When β-HGaO2 [Pmn21] is calculated with PBEsol, the ρ<sub>calc</sub> is 5.444 g/cm³, the mean nearest-neighbour distance is 1.380 Å, the cell length a is 2.970 Å, the b is 4.304 Å, the c-axis lattice parameter is 4.903 Å and the average of the 6 shortest interatomic distances from the Ga site is 2.004 Å. In experiments on HGaO2 (orthorhombic, Pnma), the density is 5.23 g/cm³ (298 K). When fluorite-type AuIn<sub>2</sub> is calculated with PBEsol, the ρ<sub>calc</sub> is 10.15 g/cm³, the mean nearest-neighbour distance is 2.830 Å, the cell length a is 6.536 Å and the average of the 8 shortest interatomic distances from the Au site is 2.830 Å. Experimentally, it has a density of 10.3 g/cm³ and a = 6.51 Å (CaF2 type). When VNbCS [R3m, No. 160] is calculated with PBEsol, the ρ<sub>calc</sub> is 6.314 g/cm³, the mean nearest-neighbour distance is 2.205 Å, the cell length a is 3.162 Å, the c-axis lattice parameter is 17.12 Å and the average of the 6 shortest interatomic distances from the S site is 2.565 Å. When LuZr<sub>2</sub>B<sub>6</sub> [R-3m, No. 166] is calculated with PBEsol, the ρ<sub>calc</sub> is 7.551 g/cm³, the mean nearest-neighbour distance is 2.067 Å, the cell length a is 5.497 Å, the c-axis lattice parameter is 10.64 Å, the average distance between Lu and its 12 nearest neighbours is 2.553 Å and the average distance between Zr and its 12 nearest neighbours is 2.549 Å. We ran PBEsol on HfAlB4 [Pmmm] and found that its ρ<sub>calc</sub> is 7.564 g/cm³, its mean nearest-neighbour distance is 1.973 Å, its average distance between Hf and its 12 nearest neighbours is 2.451 Å and its average distance between Al and its 12 nearest neighbours is 2.428 Å. We ran PBEsol on LaAlO3 [P-6m2] and found that its ρ<sub>calc</sub> is 4.347 g/cm³, its mean nearest-neighbour distance is 2.086 Å, its cell length a is 5.767 Å, its c-axis lattice parameter is 2.836 Å and its average of the 6 shortest interatomic distances from the Al site is 2.014 Å. When LaAlO3 (perovskite, R-3c) is measured, the density is 6.532 g/cm³ (from unit-cell volume). When Ni<sub>2</sub>Si [I4/mmm, No. 139] is calculated with PBEsol, the ρ<sub>calc</sub> is 6.660 g/cm³, the mean nearest-neighbour distance is 2.278 Å, the cell length a is 3.623 Å, the c-axis lattice parameter is 5.526 Å and the average of the 10 shortest interatomic distances from the Ni site is 2.489 Å. Experiment gives Ni2Si (Pnma) a density of 7.4 g/cm³ (300 K). When TaTiC [P3m1, No. 156] is calculated with r2SCAN, the ρ<sub>calc</sub> is 9.940 g/cm³, the mean nearest-neighbour distance is 2.152 Å, the cell length a is 3.075 Å, the c-axis lattice parameter is 4.912 Å and the average of the 3 shortest interatomic distances from the Ti site is 2.140 Å. We ran PBEsol on Na2IF [P4/mmm] and found that its ρ<sub>calc</sub> is 3.150 g/cm³, its mean nearest-neighbour distance is 2.899 Å, its average distance between I and its 6 nearest neighbours is 2.935 Å and its average distance between F and its 6 nearest neighbours is 2.935 Å. We ran PBEsol on TaSi<sub>2</sub>C<sub>3</sub> [I-4m2, No. 119] and found that its ρ<sub>calc</sub> is 6.533 g/cm³, its mean nearest-neighbour distance is 1.932 Å, its cell length a is 3.165 Å, its c-axis lattice parameter is 13.86 Å and its average of the 4 shortest interatomic distances from the Ta site is 2.067 Å. When Y<sub>4</sub>Se<sub>3</sub>S [Pm-3m, No. 221] is calculated with PBEsol, the ρ<sub>calc</sub> is 5.801 g/cm³, the mean nearest-neighbour distance is 2.817 Å, the cell length a is 5.634 Å, the average distance between S and its 6 nearest neighbours is 2.817 Å and the average distance between Se and its 6 nearest neighbours is 2.817 Å. We ran PBEsol on K2PtC2 [P-3m1] and found that its ρ<sub>calc</sub> is 4.213 g/cm³, its mean nearest-neighbour distance is 2.100 Å, its cell length a is 5.110 Å, its c-axis lattice parameter is 5.183 Å and its average of the 9 shortest interatomic distances from the K site is 3.244 Å. When it is measured, a = 5.123 Å (298 K, neutron powder diffraction). We ran PBEsol on cubic TiH<sub>2</sub> and found that its ρ<sub>calc</sub> is 3.953 g/cm³, its mean nearest-neighbour distance is 1.895 Å, its cell length a is 4.376 Å and its average of the 8 shortest interatomic distances from the Ti site is 1.895 Å. Experiment gives it a density of 3.75 g/cm³ (fcc) and a = 4.44 Å (fcc, made by self-propagating combustion synthesis, X-ray diffraction). When ScAuO<sub>2</sub> [P6<sub>3</sub>/mmc, No. 194] is calculated with PBEsol, the ρ<sub>calc</sub> is 8.364 g/cm³ and the cell length a is 3.221 Å. When RbYTe<sub>2</sub> [R-3m, No. 166] is calculated with PBEsol, the ρ<sub>calc</sub> is 4.964 g/cm³, the mean nearest-neighbour distance is 3.203 Å, the cell length a is 4.443 Å, the c-axis lattice parameter is 25.22 Å and the average of the 6 shortest interatomic distances from the Rb site is 3.588 Å. When rock-salt NaBr [Fm-3m] (-1.5% biaxial strain in the (110) plane) is calculated with r2SCAN, the ρ<sub>calc</sub> is 3.346 g/cm³, the mean nearest-neighbour distance is 2.921 Å, the smallest first-neighbour distance of bromine is 2.921 Å and the maximum distance from Br to its first-shell neighbors is 2.957 Å. Measurements on unstrained NaBr (rock salt, Fm-3m) find a density of 3.203 g/cm³ (298 K, X-ray density).